Calculated properties

According to EAM (force field), TiTaMoCo₉ (P4mm, #99) (remark: without LO-TO splitting) has a maximum zone-center phonon frequency (no LO-TO splitting) of 321 cm-1. According to PET-OMat-S (machine-learned potential), ZrCuPb (P6₃/mmc, #194) (remark: without LO-TO splitting) has a maximum zone-center phonon frequency (no LO-TO splitting) of 180 cm-1. According to DFT (r2SCAN), a 2D sheet of NiPS₃ (nickel thiophosphate) (ε_biax = +4.5% in plane) (remark: doubtful; without LO-TO splitting) has a maximum zone-center phonon frequency (no LO-TO splitting) of 540 cm-1. According to DFT (r2SCAN), Th₂In (I4/mcm, #140) (remark: without LO-TO splitting) has a maximum zone-center phonon frequency (no LO-TO splitting) of 158 cm-1. At the PET-OMAD-S (machine-learned potential) level, AuSb₄ (C2/c, #15) (remark: without LO-TO splitting) shows a maximum zone-center phonon frequency (no LO-TO splitting) of 141 cm-1. At the DFT-PBEsol level, GaP (R-3m) (-1.5% biaxial strain in the (0001) plane) (remark: without LO-TO splitting) shows a maximum zone-center phonon frequency (no LO-TO splitting) of 465 cm-1. When unstrained GaP (zincblende, F-43m) is measured, the highest zone-centre phonon is 365 cm⁻¹ (quoted experimental phonon frequency). At the PBE+D3(BJ) level, SnGeO₄ (I-4m2, #119) (uniaxial strain ε = +2.4% along [001]) (remark: without LO-TO splitting) shows a maximum zone-center phonon frequency (no LO-TO splitting) of 760 cm-1. At the PET-MAD-S 1.6 (machine-learned potential) level, NaLiB₂Br₈ (Amm2, #38) (remark: without LO-TO splitting) shows a maximum zone-center phonon frequency (no LO-TO splitting) of 602 cm-1.